Calculated properties

Crystal & Space group & System & Theory & Computed energy gap [eV] & observed \\
\hline
rhombohedral O3 Sc1 Y1 & R$\bar{3}$ & - & HSE06 & 6.09 & O3 Sc1 Y1 (amorphous): band gap = 6.0 eV (film) \\
hexagonal Mo1 N1 & P6$_3$/mmc & strained +3% in shear between [0001] and [11$\bar{2}$0] & HSE12 & 0.00 & unstrained Mo1 N1 (hexagonal, ordered, P63mc): band gap = 0 eV (a metal, no gap) \\
CaGa2Se2Te2 & Cccm & +1.2% biaxial strain in the (001) plane & B3LYP & 2.11 & - \\
orthorhombic Ca3 O1 Si1 & Imma & uniaxial [100] strain of -1% & evGW@r2SCAN & 0.93 & unstrained Ca3 O1 Si1 (Imma): band gap = 0.87 eV (powder, diffuse reflectance) \\
trigonal Hg1 Se7 Te1 Zn7 & P3m1 & uniaxial [0001] strain of +1% & AM05 & 0.22 & - \\
B1 AlN & - & -3% strain along [110], no Poisson relaxation & r2SCAN & 5.26 & unstrained AlN (P63mc): band gap = 6.1 eV \\
trigonal Fe3 Ni2 Pt1 & P3m1 & - & HSE06 & 0.00 & - \\
rhombohedral Ge5 Te6 & R$\bar{3}$m & biaxially strained by -1% in the (0001) plane & optB88-vdW & 0.00 & - \\
trigonal Al1 Sn1 Te3 & P$\bar{3}$1m & in the unit cell of AlGeTe$_3$ & HSE06+D3(BJ) & 0.90 & - \\
orthorhombic C4 Mo1 Si3 & Amm2 & 6 GPa & M06-SX & 0.00 & - \\
trigonal O9 Sb2 Sr3 Zn1 & P$\bar{3}$m1 & - & HSE06 & 2.44 & - \\
tetragonal Ag2 Mg1 Se4 Sn1 & I$\bar{4}$2m & under biaxial strain of +1.5% in the (110) plane, other dimensions fixed & vdW-DF2 & 0.00 & - \\
beta-GaSe & P63/mmc & +0.5% uniaxial strain along [0001] & B3LYP & 2.22 & unstrained GaSe (P63/mmc): band gap = 2.0 eV \\
tetragonal Se3 Ta4 Te1 Ti4 & I4mm & - & HSE06+D3(BJ) & 0.00 & - \\
PdSe & R-3m & - & vdW-DF2 & 0.00 & PdSe (B34, P42/m): band gap = 0.2 eV (polycrystal, thermal gap, n-type) \\
hexagonal Ge1 Ni1 Y1 & P6$_3$/mmc & - & AM05 & 0.00 & - \\